manganese monoboride (space group Cmcm)
functional: PBEsol
largest local moment: 1.59 μB
J$_{s}$: 1.18 T
absolute value of the spin polarization at E$_{F}$: 10 %
FM stabilisation energy against the most favourable competing order: 23 meV per magnetic atom
measured: saturation moment per atom = 0.77 μB (10 K, vibrating-sample magnetometry)

GeLaMg (space group P4/nmm)
functional: r2SCAN
largest local moment: 0.31 μB
J$_{s}$: 0.13 T
absolute value of the spin polarization at E$_{F}$: 14 %
FM stabilisation energy against the most favourable competing order: 16 meV per magnetic atom

RbMoO(PO4)Cl (space group P4/nmm)
functional: r²SCAN+U
largest local moment: 0.42 μB
J$_{s}$: 0.00 T
FM stabilisation energy against the most favourable competing order: -2 meV per magnetic atom
measured: ordered moment = 0.53 μB (for Mo, 1.5 K, neutron powder diffraction)

Cd$_{8}$GdHg$_{22}$LiS$_{32}$ (space group P$\bar{4}$2m)
functional: r2SCAN
remark: the magnetic order is undecided
largest local moment: 6.97 μB
J$_{s}$: 0.05 T
FM stabilisation energy against the most favourable competing order: 0.0 meV per magnetic atom

GaVO3 (space group P-1)
functional: r²SCAN+U
largest local moment: 1.50 μB
J$_{s}$: 0.00 T
FM stabilisation energy against the most favourable competing order: -12 meV per magnetic atom

Ba$_{3}$Nb$_{32}$O$_{56}$V (space group Pm)
functional: r2SCAN
remark: the magnetic order is undecided
largest local moment: 1.91 μB
J$_{s}$: 0.03 T

triclinic FeMg11GdSi11O36 (space group P1)
functional: r2SCAN
remark: the magnetic order is undecided
largest local moment: 6.80 μB
J$_{s}$: 0.05 T
FM stabilisation energy against the most favourable competing order: -4 meV per magnetic atom

FeOF (space group Pbam)
functional: r²SCAN+U
largest local moment: 3.88 μB
J$_{s}$: 0.00 T
FM stabilisation energy against the most favourable competing order: -218 meV per magnetic atom
measured: FeOF (P42/mnm): ordered moment = 4.8 μB (for Fe, 4.2 K)